formula; symmetry; case; method; remark; result; experiment
LaAg5; F-43m; -; HSE06; -; DOS near EF (about ±0.2 eV) 0.479 states/eV per atom; -
YCu2Sn; Fm-3m; -; r2SCAN; -; "DOS near EF (about ±0.2 eV) 0.256 states/eV per atom; mean magnitude of the group velocity on the Fermi surface 9.631 10⁵ m/s; Drude plasma energy ħω_p averaged over directions 5.872 eV; ρ × λ (directional average) 13.96 10⁻¹⁶ Ω m²"; -
Ta4W2Ti3; P-3m1; -; PBEsol; -; "DOS near EF (about ±0.2 eV) 1.434 states/eV per atom; G_VRH 59.64 GPa; Hill Young's modulus EH 162.5 GPa; c11 276.0 GPa; c12 152.4 GPa; c13 158.2 GPa"; -
MgYAlPb2; P3m1; -; HISS; -; DOS near EF (about ±0.2 eV) 0.109 states/eV per atom; -
Ti2GaN; R-3m; +2.25% shear deformation between [1-100] and [0001]; AM05; -; "DOS near EF (about ±0.2 eV) 0.421 states/eV per atom; mean magnitude of the group velocity on the Fermi surface 3.341 10⁵ m/s; strain energy per atom 2.106 meV atom⁻¹; shear stress τ 2.417 GPa"; -
InBiS2; P2/c; -; LDA; -; DOS near EF (about ±0.2 eV) 0.135 states/eV per atom; -
FeB; Cmcm; (001) in-plane biaxial strain of +2.4%; PBEsol; -; "DOS near EF (about ±0.2 eV) 0.768 states/eV per atom; mean magnitude of the group velocity on the Fermi surface 2.794 10⁵ m/s; spin polarization around the Fermi energy -43.81 %; maximum spin magnetic moment on a single atom 1.368 Bohr magnetons; strain energy per atom 9.368 meV atom⁻¹; average of the two in-plane principal stresses (tension taken as positive) 8.292 GPa"; unstrained FeB (Pnma): ordered moment = 1.1 μB (for Fe, 4 K, magnetisation)
CaRhN; P4/mmm; -; r2SCAN-L; -; "DOS near EF (about ±0.2 eV) 0.461 states/eV per atom; mean magnitude of the group velocity on the Fermi surface 6.310 10⁵ m/s"; -
PdSn2; Fm-3m; -; r2SCAN; -; "DOS near EF (about ±0.2 eV) 0.357 states/eV per atom; mean magnitude of the group velocity on the Fermi surface 10.25 10⁵ m/s"; -
CaYCu2Ga4; Amm2; -; HISS; -; DOS near EF (about ±0.2 eV) 0.230 states/eV per atom; -
MgYAuGa; F-43m; -; LDA; -; "DOS near EF (about ±0.2 eV) 0.299 states/eV per atom; mean magnitude of the group velocity on the Fermi surface 8.978 10⁵ m/s"; -
ScHfRh2; Fm-3m; -; mBEEF; -; "DOS near EF (about ±0.2 eV) 0.746 states/eV per atom; mean magnitude of the group velocity on the Fermi surface 4.740 10⁵ m/s"; -
MgRh2Si; Fm-3m; -; vdW-DF-C09; -; "DOS near EF (about ±0.2 eV) 0.366 states/eV per atom; mean magnitude of the group velocity on the Fermi surface 4.266 10⁵ m/s"; -
SrMgAg2In2; P-3m1; +3% shear strain between [1-100] and [0001]; r2SCAN+SOC; -; "DOS near EF (about ±0.2 eV) 0.394 states/eV per atom; strain energy per atom 1.168 meV atom⁻¹; shear stress τ 0.515 GPa"; -
W3MoRu2; Cmmm; -; BEEF-vdW; -; DOS near EF (about ±0.2 eV) 0.850 states/eV per atom; -
delta-AuSn; P63/mmc; -; MS1; -; "DOS near EF (about ±0.2 eV) 0.309 states/eV per atom; mean magnitude of the group velocity on the Fermi surface 11.41 10⁵ m/s"; -
Ti2CrFe; Fm-3m; -; r2SCAN; doubtful; "DOS near EF (about ±0.2 eV) 0.851 states/eV per atom; mean magnitude of the group velocity on the Fermi surface 3.193 10⁵ m/s; spin polarization around the Fermi energy -68.60 %; maximum spin magnetic moment on a single atom 2.229 Bohr magnetons"; -
LaPtAs; P63/mmc; -; LDA+SOC; doubtful; DOS near EF (about ±0.2 eV) 0.345 states/eV per atom; -
PtCoNi2Si2; P4mm; -; PBEsol; -; "DOS near EF (about ±0.2 eV) 0.565 states/eV per atom; G_VRH 69.39 GPa; Hill Young's modulus EH 189.1 GPa; c11 274.3 GPa; c12 212.5 GPa; c13 176.5 GPa"; -
Ti2Bi; I4/mmm; (100) in-plane biaxial strain of +1%; AM05; -; DOS near EF (about ±0.2 eV) 1.261 states/eV per atom; -
CoAl; P6/mmm; -; SCAN; -; "DOS near EF (about ±0.2 eV) 0.755 states/eV per atom; spin polarization around the Fermi energy -50.97 %; maximum spin magnetic moment on a single atom 1.305 Bohr magnetons"; -
LuAl; Pm-3m; +1.6% uniaxial strain along [001], other dimensions held; r2SCAN; -; "DOS near EF (about ±0.2 eV) 0.381 states/eV per atom; mean magnitude of the group velocity on the Fermi surface 6.926 10⁵ m/s; strain energy per atom 1.535 meV atom⁻¹; longitudinal stress in uniaxial tension (+) or compression (−) 1.389 GPa"; -
Sc3RuGaAl2Ge2; Amm2; -; LDA (VWN); -; DOS near EF (about ±0.2 eV) 0.289 states/eV per atom; -
In2AsAlSb4; Pm; -; optB88-vdW; -; DOS near EF (about ±0.2 eV) 0.081 states/eV per atom; -
MoSi2-type Ti2Pd; I4/mmm; (110) in-plane biaxial strain of -0.75%; r2SCAN; -; "DOS near EF (about ±0.2 eV) 0.569 states/eV per atom; mean magnitude of the group velocity on the Fermi surface 4.524 10⁵ m/s; strain energy per atom 1.235 meV atom⁻¹; average of the two in-plane principal stresses (tension taken as positive) -1.787 GPa"; -
PdAuAgIn; I-4m2; -; PBEsol; -; "DOS near EF (about ±0.2 eV) 0.382 states/eV per atom; mean magnitude of the group velocity on the Fermi surface 9.016 10⁵ m/s"; -
MgNi2P2; I4/mmm; -; optPBE-vdW; -; DOS near EF (about ±0.2 eV) 0.436 states/eV per atom; -
ZrTiTe4; P2/m; (100) in-plane biaxial strain of +2.4%; r2SCAN+D3(BJ); -; "DOS near EF (about ±0.2 eV) 0.322 states/eV per atom; strain energy per atom 9.830 meV atom⁻¹; average of the two in-plane principal stresses (tension taken as positive) 2.150 GPa"; -
Ti3N; Cmmm; -; r2SCAN+D3(BJ)-ATM; -; "DOS near EF (about ±0.2 eV) 0.571 states/eV per atom; mean magnitude of the group velocity on the Fermi surface 3.067 10⁵ m/s; Drude plasma energy ħω_p averaged over directions 3.637 eV; ρ × λ (directional average) 14.10 10⁻¹⁶ Ω m²"; -
alpha-Ti; -; +0.5% [11-20] uniaxial strain; LDA; -; "DOS near EF (about ±0.2 eV) 1.223 states/eV per atom; mean magnitude of the group velocity on the Fermi surface 2.553 10⁵ m/s; strain energy per atom 0.140 meV atom⁻¹; longitudinal stress in uniaxial tension (+) or compression (−) 0.418 GPa"; -
CuAl3; Pm-3n; -; r2SCAN; -; DOS near EF (about ±0.2 eV) 0.380 states/eV per atom; -
Ru2Cu2Zn3Cd; Fmmm; +2% equibiaxial strain in (001), other strain components zero; r2SCAN; -; "DOS near EF (about ±0.2 eV) 0.406 states/eV per atom; strain energy per atom 12.01 meV atom⁻¹; average of the two in-plane principal stresses (tension taken as positive) 6.582 GPa"; -